PBEsol run on TiMoSeS in P3m1, No. 156, +0.75% strain applied along the [11-20] axis finished: V/N = 15.2 Å³ per atom
LDA run on WMoS2Te2 in P3m1, +1.5% biaxial strain in the (0001) plane finished: computed direct band gap = 1.211 eV
PBEsol run on ZnO (zinc oxide), at p = 8 GPa finished: computed energy gap = 0.75 eV [measured: ZnO (hexagonal, P63mc) at ambient pressure: band gap 3.35 eV]
PET-OMat-S (machine-learned potential) run on Al (aluminum), fcc (A1) input geometry finished: G_VRH = 26.71 GPa, E_Hill = 71.72 GPa, C11 = 104.4 GPa, C12 = 61.81 GPa, C44 = 31.09 GPa [measured: shear modulus 27.2 GPa (A1 (fcc), polycrystal), Young's modulus 72 GPa (fcc, 298 K), C11 108 GPa (fcc, single crystal, 298 K), C12 61.3 GPa (fcc), C44 28.5 GPa (fcc)]
PBE run on FePtMnNi in Pmmm, No. 47 finished: V/N = 13.1 Å³ per atom
PBE run on Ga2Al2N3P in P3m1, No. 156 finished: enthalpy of formation = -0.65 eV atom⁻¹
PBEsol run on AgScSSe in Cc (remark: doubtful) finished: orientationally averaged effective hole mass (harmonic average) = 1.113 m_0
MACE-MPA-0 (machine-learned potential) run on Zn3O2Te in Imm2, No. 44 finished: G_VRH = 24.30 GPa, E_Hill = 66.21 GPa
revPBE+D3(BJ) run on AgO4I in I-42m (remark: without LO-TO splitting) finished: highest Γ-point phonon frequency = 695 cm^-1
PBE run on 4H-silver in P63/mmc, No. 194 finished: DOS within ~0.2 eV of E_F = 0.282 states/eV per atom, average v_F = 13.54 10⁵ m/s
r²SCAN run on Rb4Au7Sn2 in R-3m, No. 166 finished: unit cell dimension a = 6.858 Å, unit-cell edge length c = 29.19 Å, density = 8.202 g/cm3, ⟨d_NN⟩ = 2.939 Å, minimum first-shell distance around Rb = 3.606 Å, largest Rb–ligand distance in the first coordination shell = 4.469 Å [measured: a = 6.801, c = 29.09 Å (diffraction)]
SevenNet-l3i5 (machine-learned potential) run on Cd3CSe in Pmmm, No. 47 finished: V/N = 22.4 Å³ per atom
PBEsol run on MgZn2O3 in P3m1, No. 156, +1.5% biaxial strain parallel to (10-10), zero out-of-plane strain finished: computed energy gap = 1.06 eV [measured: MgZn2O3 (alloy, P63mc): band gap 3.99 eV (film, optical transmission)]
GLLB-SC run on BaSrZr2O6 in P4/mmm, +1.2% biaxial strain in the (001) plane finished: computed direct band gap = 6.393 eV
PBE run on HfZrN2 in C2/m finished: V/N = 11.9 Å³ per atom
r2SCAN0 run on BiSbSeTe2 in Cm, No. 8, (001) biaxial strain, ε = -1% finished: computed energy gap = 1.11 eV
PBE+D3(BJ) run on Ga2SeS in P63mc, No. 186 finished: bulk modulus B_0 = 32 GPa
PBEsol run on Sn3SiGe4 in P3m1, No. 156, (11-20) biaxial strain, ε = -1.2% finished: unit cell dimension a = 4.182 Å, unit-cell edge length c = 13.68 Å, density = 5.357 g/cm3, ⟨d_NN⟩ = 2.504 Å, minimum first-shell distance around Sn = 2.587 Å, largest Sn–ligand distance in the first coordination shell = 2.802 Å
PBE run on D022 Mn3Ga, +3% strain applied along the [100] axis finished: magnetic moment per atom = 0.42 μB/atom [measured: unstrained Mn3Ga (D022, I4/mmm): saturation moment per atom 0.26 μB]
PBEsol run on wurtzite zinc telluride in P63mc, No. 186 finished: V/N = 28.0 Å³ per atom [measured: volume 27.59 Å³/atom (diffraction)]
PBE run on cubic perovskite lanthanum aluminate, +1% strain applied along the [001] axis finished: elastic strain energy = 0.813 meV/atom, stress along the uniaxial loading direction (positive for tension) = 2.512 GPa
LDA run on ZnSiN2 (zinc silicon nitride) in R3m, No. 160, at p = 10 GPa finished: orientationally averaged effective hole mass (harmonic average) = 0.701 m_0
PET-MAD-S 1.6 (machine-learned potential) run on CdHgZn2S4 in P3m1, No. 156, (0001) biaxial strain, ε = +2% finished: elastic strain energy = 5.747 meV/atom, average in-plane normal stress (+ tensile, − compressive) = 1.994 GPa
r2SCAN+rVV10 run on 1T-platinum ditelluride (remark: without LO-TO splitting) finished: highest Γ-point phonon frequency = 169 cm^-1